Calculated properties

When orthorhombic Pb2HfTiO6 (space group Pmm2) is calculated with rSCAN, the E_f is -2.74 eV atom⁻¹. When Pt2Ru3 (space group I4/mmm) is calculated with SevenNet-0 (machine-learned potential), the E_f is 0.08 eV atom⁻¹. When orthorhombic MgCoCrO4 (space group Pnma) is calculated with PBE+U, the E_f is -2.14 eV atom⁻¹. We ran PBE on monoclinic RuPd2NiSi4 (space group Pm) and found that its E_f is -0.53 eV atom⁻¹. When wurtzite indium(III) antimonide is calculated with PBEsol, the E_f is -0.08 eV atom⁻¹. In the lab, InSb (F-43m) shows a formation enthalpy of -30.5 kJ/mol. We ran PBE on rhombohedral ZrCoN2 (space group R-3m) (remark: not the ground state; doubtful: it includes the strain energy of another functional's geometry) and found that its E_f is -0.71 eV atom⁻¹. We ran PET-MAD-S 1.6 (machine-learned potential) on Ba2Hf2P3F3 (space group P-6m2) and found that its E_f is -2.16 eV atom⁻¹. We ran PBE+U on orthorhombic Lu2Ni2O5 (space group Pbam) and found that its E_f is -2.59 eV atom⁻¹. We ran PET-OMAD-S (machine-learned potential) on NbW2Mo (space group C2/m) (C2/m order with 67% unlike pairs) and found that its E_f is -0.04 eV atom⁻¹. We ran r2SCAN on YLuO3 (space group P21/m) and found that its E_f is -3.94 eV atom⁻¹. When tetragonal Sr2ZrNbO6 (space group P4/m) is calculated with PBEsol, the E_f is -3.16 eV atom⁻¹. We ran LDA on trigonal TaSi4C3Ge2 (space group P3m1) (remark: doubtful: it includes the strain energy of another functional's geometry) and found that its E_f is 0.14 eV atom⁻¹. When Na3YCl6 (space group Fm-3m) is calculated with r2SCAN, the E_f is -2.15 eV atom⁻¹. We ran PBE on tetragonal Ba2ZrTiO6 (space group P4/mmm) (space group Pmm2 prior to optimization) and found that its E_f is -3.16 eV atom⁻¹. When rhombohedral Sc4YN5 (space group R-3m) is calculated with PBE, the E_f is -1.85 eV atom⁻¹. We ran r2SCAN on orthorhombic Ba2OCl2 (space group Cmmm) and found that its E_f is -2.81 eV atom⁻¹. We ran LDA on hexagonal zinc(II) oxide (space group P6_3/mmc) and found that its E_f is -1.43 eV atom⁻¹. Experiment gives ZnO (zincite, P63mc) a formation enthalpy of -348.28 kJ/mol (298 K). When hexagonal Fe2Pb (space group P6_3/mmc) is calculated with AM05 (remark: doubtful: it includes the strain energy of another functional's geometry), the E_f is 0.55 eV atom⁻¹. When tetragonal Mg4PbP2As2 (space group P4/mmm) is calculated with PBEsol, the E_f is -0.21 eV atom⁻¹. When monoclinic ScGaN2 (space group C2/m) is calculated with PBE (remark: doubtful: it includes the strain energy of another functional's geometry), the E_f is -0.92 eV atom⁻¹. When BeCdSi2P4 (space group I-4) is calculated with PET-OMat-S (machine-learned potential), the E_f is -0.26 eV atom⁻¹. We ran PET-OMAD-S (machine-learned potential) on trigonal magnesium germanium diarsenide (space group P3m1) and found that its E_f is -0.12 eV atom⁻¹. We ran PBE on B2 LaMg (space group Pm-3m) and found that its E_f is -0.12 eV atom⁻¹. In experiments on it, the formation enthalpy is -5.7 kcal/mol, or -0.124 eV/atom (298 K). We ran PBE on tetragonal Mo2CuAl5 (space group P4/mmm) and found that its E_f is -0.27 eV atom⁻¹.